Calculated properties

Gd2GeMoO8 (I-4)
functional: DFT-r2SCAN
max. atomic moment: 6.89 μ_B
net magnetization: 0.00 T
energy change from FM to the most stable non-FM ordering: -1 meV per magnetic atom

La2AuI2 (R-3m)
functional: r2SCAN+rVV10
theoretical density: 6.60 g/cm3
atomization energy per atom: 4.33 eV per atom
total density of states (TDOS) at EF: 0.446 per eV per atom

trifluoroborane (BF3) (Cmcm, no. 63)
functional: optB86b-vdW
mean atomic volume: 13.7 Å^3/atom
experimental value: BF3 (P-1): volume = 14.54 Å³/atom (diffraction)

YSc4Si3 (P1, no. 1)
functional: DFT-PBE
E_form: -0.74 eV per atom

Fe2Zr3Ta2O13 (Cm, no. 8)
functional: DFT-PBE
max. atomic moment: 3.34 μ_B
net magnetization: 0.00 T
energy change from FM to the most stable non-FM ordering: -6 meV per magnetic atom

NaCu3O4 (Pm-3n, no. 223), compare: mixture
functional: PBEsol against the same mixture
PBEsol decomposition energy ΔE_decomp (compound minus competing-phase mixture): 3 meV atom⁻¹

Pa2InGe2 (P4/mbm), no spin
functional: DFT-r2SCAN
shear modulus: 51 GPa
modulus of elasticity in tension: 132 GPa

CoCl2·2H2O (I-4m2, no. 119)
functional: DFT-r2SCAN
max. atomic moment: 2.49 μ_B
net magnetization: 0.00 T
energy change from FM to the most stable non-FM ordering: -81.1 meV per magnetic atom
experimental value: CoH4(ClO)2 (C2/m): ordered moment = 3.3 μB (single crystal, for Co, neutron diffraction), saturation moment per atom = 0.3333 μB (in a saturating field, 4 K, magnetization)

FeCo9Ge20 (R-3m, no. 166)
functional: DFT-r2SCAN
E_form: 0.01 eV per atom

aluminium metaphosphate (AlP3O9) (P-6c2, no. 188)
functional: DFT-r2SCAN
magnetic moment per atom: 0.00 Bohr magnetons per atom

magnesium dihydroxide (Mg(OH)2) (P4_12_12, no. 92)
functional: r2SCAN+D3
mean atomic volume: 7.3 Å^3/atom
experimental value: Mg(OH)2 (P-3m1): volume = 8.20 Å³/atom (diffraction)

AlRhSe3 (Pna21)
functional: DFT-r2SCAN
shear modulus: 61 GPa
modulus of elasticity in tension: 152 GPa

K2Mg(CO3)(HCO3)2·H2O (P1, no. 1)
functional: PBE0
calculated direct gap Eg^dir: 6.65 eV
theoretical density: 2.00 g/cm3

ordered Cs0.8Li0.2Cl (P4/m, no. 83)
functional: DFT-HSE06
calculated energy band gap: 6.34 eV

Sr3Br2F4 (I4/mmm, no. 139)
functional: DFT-HSE06
E_form: -3.52 eV per atom

MgNi2Si2 (I4/mmm, no. 139)
functional: DFT-r2SCAN
mean atomic volume: 13.8 Å^3/atom